First-principles data

* MoGe (P6/mmm): GGA-PBEsol electronic density of states near the Fermi level (within about 0.2 eV) 0.608 states/eV per atom
* WHfMo2Se8 (Pmm2): GFN1-xTB (tight binding) (remark: doubtful: it relaxed to a cell whose proportions differ from the given one's by over 8%) K0 44 GPa
* Ge2Si3 (Cm): GGA-PBE (remark: doubtful: the k-points may have missed a band edge, or a crossing of bands) calculated largest Eg near the Fermi energy 0.549 eV, calculated energy separation between the highest filled and lowest empty states 0.549 eV
* FeS (P4/nmm), neutral S vacancy, 32-atom cell: vdW-DF-cx electronic density of states near the Fermi level (within about 0.4 eV) 0.649 states/eV per atom, spin polarization near the Fermi level -14.21 %, cell spin magnetic moment 4.593 Bohr magnetons, maximum atom-resolved spin moment 1.539 Bohr magnetons
* TaNbO5 (Cm): GGA-PBE calculated bandgap energy 2.20 eV
* MgNi2AgGe2 (Pmn21), (100) surface, 6.1 Å film: GGA-PBE mean NN distance 2.431 Å, film thickness (nucleus to nucleus) 4.703 Å, minimum atomic pair distance r_min 2.270 Å
* LaNiC2 (Amm2): vdW-DF-cx electronic density of states near the Fermi level (within about 0.2 eV) 0.528 states/eV per atom, average vF 2.889 10⁵ m/s
* GeSi5N8 (I-4), S substituting for N (next to 1 Ge and 2 Si), 1 in 16: GGA-PBEsol a 6.564 Å, c-axis length 6.724 Å, average distance from the impurity site to the 3 nearest atoms 2.198 Å, relative change in volume per atom 4.697 %
* In2GaBAl4N8 (Cm): GGA-PBE effective mass of electrons 0.25 m₀
* Sn2Ge2SSe3 (Pm), neutral Ge vacancy (site 2 of 4), 32-atom cell, from the pure elements: PET-OMAD-S (machine-learned potential) (remark: doubtful: it includes the strain energy of another functional's geometry) E_f 1.35 eV
* Li6AsPO8 (Pm): GGA-PBE avg. distance from P to its 4 NNs 1.563 Å, avg. distance from As to its 4 NNs 1.724 Å
* CsRbCd8As6 (P2/m): PET-OMAD-S (machine-learned potential) Hill-averaged shear modulus GH 18.50 GPa, polycrystalline Young's modulus (Hill) 47.49 GPa, highest Γ-point phonon frequency of the simulation cell 191.4 cm⁻¹, excess enthalpy over a mechanical mixture of R-3m RbCd4As3 and R-3m CsCd4As3 1.374 meV atom⁻¹, Poisson's ratio (Voigt–Reuss–Hill average) 0.283, isotropic aggregate VP 3.186 km/s
* ScIn3Te4, (100)-oriented slab, about 8 Å thick: LDA ionization potential (IP) 5.25 eV
* Mo2Ni3P (P63/mmc), (10-10) surface, 8.1 Å film: PET-OMat-S (machine-learned potential) surface energy σ 2.34 J m-2
* GeNiSi (F-43m), (110) face, 3.9 Å film: LDA calculated bandgap energy 0.00 eV
* Mg2ZnO3 (P-3m1), Li substitutional on Mg, under +1.2% of biaxial strain in the (0001) plane ({111} on the underlying cubic axes), 1 in 8: LDA a 2.998 Å, c-axis length 7.147 Å, average distance from the impurity site to the 6 nearest atoms 2.149 Å, relative change in volume per atom -0.373 %
* TaSe2, As substitutional on Se in a sheet, 1 in 24: GGA-PBE substitution energy E_sub 1.64 eV
* AlSb (F-43m), (110) face, 15.2 Å film: HSE ionization potential (IP) 5.27 eV [experiment: ionisation energy 5.22 eV ((110) face)]
* IrPd (P4/mmm): GGA-PBE ΔEf 0.20 eV/atom
* monoclinic ZrO2: GGA-PBEsol calculated bandgap energy 3.59 eV [experiment: band gap 5.5 eV]
* Hg2SSe (P3m1), (11-20) face, 8.5 Å film: GGA-PBE (remark: doubtful: it includes the strain energy of another functional's geometry) surface energy σ 0.10 J m-2
* WMoO6 (Pm), sheet, 2 layers: HSE06@PBE (remark: doubtful) E_vac − E_CBM 6.54 eV
* TaTeF2 (P4/mmm), neutral F vacancy, 32-atom cell: GGA-PBEsol electronic density of states near the Fermi level (within about 0.4 eV) 0.520 states/eV per atom
* trigonal Te (P3121), (0001) surface, 15.9 Å film: HSEsol work function φ 4.93 eV [experiment: Te (P3121): work function 4.8 eV (approximate value)]
* W3MoTe8 (Pmm2), Br substitutional on Te (site 3 of 4), 1 in 16: r2SCAN+D3(BJ) substitution energy E_sub 0.25 eV
* Al2PAs (P3m1), neutral As vacancy, 36-atom cell, from the pure elements: PET-OMat-S (machine-learned potential) E_f 3.50 eV
* PdNiSi2 (P21), (001) face, 9.3 Å film: GGA-PBE calculated bandgap energy 0.00 eV
* MgZnO2 (R-3m), (11-20) face, 9.1 Å film: LDA (remark: doubtful: it includes the strain energy of another functional's geometry) surface energy σ 2.30 J m-2
* SbGaSe2Te (R3m), 2D sheet, 3 layers: r2SCAN+D3(BJ) (remark: doubtful: it includes the strain energy of another functional's geometry) cleaving energy 0.37 J m-2
* YScN2 (C2/m), C substitutional on N (next to 2 Sc and 4 Y), 6.25% C: GGA-PBEsol a 10.96 Å, lattice parameter b 3.313 Å, c-axis length 5.758 Å, average distance from the impurity site to the 6 nearest atoms 2.382 Å, relative change in volume per atom 0.643 %
* MoPAs (Cmc21): r²SCAN calculated bandgap energy 0.00 eV
* B33 ZrNi (Cmcm), (001) surface, 8.0 Å film: r²SCAN work function φ 3.93 eV